ordered Ga0.5Al0.5Sb [P-4m2, #115] (at 4 gigapascals) was studied in GGA-PBE, where its volume change equals -6.912 %.
Ag9InSn2 [P2, #3] was studied in GGA-PBEsol (remark: doubtful), where its volume equals 18 A^3/atom.
Within GGA-PBE, NbRe2 [I4/mmm] is found to have a near-Fermi-level density of states (DOS, window half-width ≈ 0.2 eV) of 0.799 states/eV per atom, a G_VRH of 131.7 GPa, an aggregate Young's modulus Y (VRH) of 343.6 GPa, an elastic stiffness c11 of 456.2 GPa, an elastic stiffness c12 of 217.8 GPa and an elastic stiffness c13 of 208.9 GPa.
ThTi2O6 [C2/m] was studied in r²SCAN, where its theoretical energy gap equals 3.4 eV.
Within GGA-PBEsol, a sheet of NbSeSCl2 (at the lattice parameters of NbSeSBr2) is found to have an ionization potential of 5.2 eV.
TiWO5 [I4mm] (on the lattice of ZrWO5) was studied in GGA-PBEsol, where its mean distance to the closest neighbouring atom equals 1.902 Å and its average distance from the Ti site to its 5 nearest neighbors equals 1.977 Å.
Within WC, LiAuAgAl [F-43m, #216] is found to have a near-Fermi-level density of states (DOS, window half-width ≈ 0.2 eV) of 0.264 states/eV per atom and a mean Fermi speed of 12.14 10⁵ m/s.
Hf2WNb2N5 [Immm, #71] was studied in GGA-PBE (remark: doubtful: it includes the strain energy of another functional's geometry), where its formation enthalpy equals -1.0 eV/atom.
In4TeSeS2 [P3m1, #156] was studied in r2SCAN+D3(BJ) (remark: doubtful: it includes the strain energy of another functional's geometry), where its formation enthalpy equals -0.6 eV/atom.
Within r²SCAN, In4B4As3Sb5 [Pmm2] (+1.5% uniaxial strain along [100], other dimensions held) is found to have a mean distance to the closest neighbouring atom of 2.407 Å, a shortest Sb nearest-neighbour distance of 2.347 Å and a largest Sb–ligand distance in the first coordination shell of 2.376 Å.
LuScO3 [P3m1, #156] was studied in WC, where its formation enthalpy equals -3.7 eV/atom.
NaAsNBr [R3m, #160] was studied in r²SCAN, where its electron band mass equals 0.52 m0.
Zr3Ge3N8 [C2, #5] was studied in LDA, where its harmonic mean of the directional hole effective masses equals 1.007 m0.
Within PET-OMAD-S+D3(BJ) (machine-learned potential), ordered In0.5Al0.5Sb [P-4m2, #115] is found to have a volume of 31 A^3/atom.
Within r²SCAN, ScPb2NbO6 [Amm2, #38] (remark: doubtful) is found to have an electron band mass of 1.04 m0.
Zr2Co2In [P4/mbm, #127] was studied in GGA-PBEsol, where its near-Fermi-level density of states (DOS, window half-width ≈ 0.2 eV) equals 0.904 states/eV per atom.
Within r²SCAN, ScCu2GaO4 [C2/m, #12] is found to have an electron band mass of 0.50 m0.
B3As2Sb [P3m1, #156] (uniaxial strain ∥ [0001]: -2.4%, transverse dimensions constant) was studied in HSE06@PBE, where its theoretical energy gap equals 1.3 eV.
ordered Mg0.5Zn0.5Ag3 [P4/mmm, #123] was studied in GGA-PBEsol, where its volume equals 16 A^3/atom.
ordered Ga0.5Al0.5N [P3m1, #156] was studied in GGA-PBEsol, where its low-frequency dielectric constant equals 9.
Ta2Ru3Al3 [Pmmm, #47] was studied in PET-OMat-S (machine-learned potential), where its volume equals 15 A^3/atom.
Within GGA-PBE, CoAg2Al2 [R-3m, #166] (magnetic ordering: ferromagnetic) is found to have a near-Fermi-level density of states (DOS, window half-width ≈ 0.4 eV) of 0.533 states/eV per atom, a spin polarization near EF of -18.81 % and a largest local magnetic moment (spin contribution) of 0.572 μB.
tetragonal NaTaO3 [P4/mbm] was studied in HSE06@PBE, where its theoretical energy gap equals 4.1 eV. Experiment gives NaTaO3 (orthorhombic, Pnma) a band gap of 4.1 eV (direct).
Within GGA-PBEsol, ScAlN2 [P4/mmm] is found to have a volume of 10 A^3/atom.
Within GGA-PBE, TaNbAsP [Pmm2] (remark: doubtful) is found to have a near-Fermi-level density of states (DOS, window half-width ≈ 0.2 eV) of 0.143 states/eV per atom.
LiMn2N2F2 [Cm, #8] ((001) plane strained biaxially by +1%, remaining dimensions unchanged) was studied in GGA-PBE (remark: not the ground state; doubtful: the gap is so narrow that the bands may be inverted), where its electron band mass equals 3.33 m0.
w-BN [P63mc] (-3% uniaxial strain along [11-20], other dimensions held) was studied in PBE+D3, where its theoretical energy gap equals 5.0 eV. When unstrained BN (hexagonal, P63/mmc) is measured, the band gap is 5.9 eV (direct).
Within SevenNet-0 (machine-learned potential), Bi2CdO4 [I4/mmm] (at 4 GPa) is found to have a volume of 15 A^3/atom. When Bi2CdO4 (I41/amd) at ambient pressure is measured, the volume is 17.49 Å³/atom (293 K, diffraction).
Within AM05, rutile-type WO2 is found to have a near-Fermi-level density of states (DOS, window half-width ≈ 0.2 eV) of 0.296 states/eV per atom.
Zn2SSe [P63mc] was studied in optB88-vdW, where its volume equals 22 A^3/atom.
Within PBE0, MgCd2S2Se [P3m1, #156] is found to have a theoretical smallest valence-to-conduction band gap at the same k-point of 3.254 eV.
Within GGA-PBE, HfTaNbN3 [Imm2, #44] (uniaxial strain ∥ [001]: +3.6%, transverse dimensions constant) is found to have a theoretical energy gap of 0.0 eV.